Computed values

Cu₂NiWS₅ in Cmcm, #63 by r2SCAN+rVV10 -> formation energy per atom -0.29 eV atom⁻¹
SrBi2O6 in P-31m by G₀W₀@r2SCAN (with r2SCAN's spin-orbit coupling added) -> calculated Eg^dir (G0W0+SOC) 3.33 eV, calculated energy difference between the lowest direct and fundamental quasiparticle gaps (G₀W₀ including spin–orbit coupling) 0.21 eV
Au2RuO6 in P21/c by r2SCAN+rVV10 -> magnetic moment 0.00 μ_B/atom
C15 LuCo₂ by DFT (r2SCAN) -> magnetic moment 0.73 μ_B/atom
Ca₁₁La₃Sm₂O₁₄ in P4mm, #99, compare: mixture by DFT-PBEsol (remark: 4f moments left out) -> highest PBEsol on-site magnetic moment 0.00 Bohr magnetons
BiMnRhSe4 in Pnma by r2SCAN+rVV10 -> mass density 7.45 g/cc, energy above the convex hull of competing phases 16 meV atom⁻¹, cohesive energy 3.83 eV atom⁻¹
W₂Mo₉MnC₆ in Cm, #8 by DFT (r2SCAN) -> modulus of rigidity (G) 148 GPa, E 380 GPa
La₂VTe₄ in Imma, #74 by r2SCAN+rVV10 -> magnetic moment 0.00 μ_B/atom
Fe₁₁Ni₉Si₁₂ in Amm2, #38 by DFT-PBEsol -> magnetic moment 0.00 μ_B/atom
β-KrF₂ in P4₂/mnm, #136 by DFT (r2SCAN) -> mass density 3.32 g/cc, energy above the convex hull of competing phases 10 meV atom⁻¹, cohesive energy 0.65 eV atom⁻¹; vs observed: KrF2 (solid): density 3.2 g/cm³
Ca₂Y₃Co₅C₅ in P4₂, #77 by DFT (r2SCAN) -> maximum local magnetic moment 1.50 Bohr magnetons, Js 0.00 T, absolute spin polarisation at the Fermi level 0.00 %, energy of the lowest non-ferromagnetic order relative to the ferromagnetic state -55 meV per magnetic atom
RbRaAs in Pnma by hybrid DFT (HSE06) -> calculated minimum direct energy gap 1.05 eV
Pt2IrO6 in Pnnm by DFT (r2SCAN) (remark: the magnetic order is undecided) -> magnetic moment 0.00 μ_B/atom
Tl4PbTe3 in I4/mcm by r2SCAN+rVV10 -> average volume per atom 32.3 Å³/atom; vs observed: volume 31.96 Å³/atom (diffraction)
BaCoP₂O₇ in P1̄, #2 by r2SCAN+U -> formation energy per atom -2.64 eV atom⁻¹
NiAs-type MgS in P6₃/mmc, #194 by derived from diffusion Monte Carlo on cohesion (with LDA's fixed nodes) and from the RPA on formation and cohesion (on r2SCAN's orbitals) -> RPA underestimation of the cohesive energy 0.12 eV atom⁻¹
NiFe2Se3 in Cmme by r2SCAN+rVV10 -> mass density 5.66 g/cc, energy above the convex hull of competing phases 24 meV atom⁻¹, cohesive energy 4.15 eV atom⁻¹, N(EF) 0.26 per eV per atom
U2TiC2 in C2/m by DFT (r2SCAN) -> average volume per atom 13.6 Å³/atom
In2BiSb in P2/m, (110) surface by r2SCAN+rVV10 -> specific surface energy 0.47 J/m2
SnSbTe in P3̄m1, #164, start: HSE06 by G₀W₀@HSE06 with spin-orbit coupling -> classification margin from one-shot GW 0.43 eV, E_inv (G0W0, negative for inverted bands) -0.81 eV, lasting inversion energy from one-shot GW -0.43 eV
Ni₂OsO₄ in I4₁/amd, #141 by r2SCAN+U -> modulus of rigidity (G) 83 GPa, E 217 GPa
Fe₂Al₂Si₃ in Cmcm, #63 by DFT (r2SCAN) (remark: the magnetic order is undecided) -> magnetic moment 0.00 μ_B/atom
Cu₂Se in C2/m, #12 by r2SCAN+rVV10 -> mass density 6.94 g/cc, energy above the convex hull of competing phases 59 meV atom⁻¹, cohesive energy 3.75 eV atom⁻¹; vs observed: Cu2Se (cubic, Fm-3m): density 6.749 g/cm³ (303 K); Cu2Se (phase not stated): cohesive energy 3.34 eV per atom (heats of formation)
MoFe₃Al₆Si₂(110) in P4/mmm, #123 by DFT (r2SCAN) -> work function 4.50 eV
Cu2IrO5 in C2/c by DFT (r2SCAN) -> magnetic moment 0.08 μ_B/atom
Mn2SiO4 in Fddd by DFT (r2SCAN) -> average volume per atom 11.2 Å³/atom; vs observed: Mn2SiO4 (Pnma): volume 11.62 Å³/atom (diffraction)
CaB2C2 in Cmce by r2SCAN+rVV10 -> modulus of rigidity (G) 89 GPa, E 219 GPa
FeO(112) in P4₂/mmc, #131 by DFT (r2SCAN) -> specific surface energy 0.64 J/m2
NaLaCu₂O₄ in I4/mmm, #139 by r2SCAN+U -> maximum local magnetic moment 0.55 Bohr magnetons, Js 0.00 T
Cr₂Si in Pmmm, #47 by the learned potential PET-OMATPES, at its own relaxed structure and not DFT's -> volume after relaxation with a machine learning potential 11.37 Å³/atom, MLFF-predicted E_form after MLFF relaxation -0.197 eV atom⁻¹, ML-potential decomposition energy (negative if stable, all structures relaxed with the same potential) 137 meV atom⁻¹
Ti₄CoIr in I4₁md, #109 by DFT (r2SCAN) -> formation energy per atom -0.47 eV atom⁻¹
Sr₂As in P2₁/c, #14 by r2SCAN+rVV10 -> formation energy per atom -1.11 eV atom⁻¹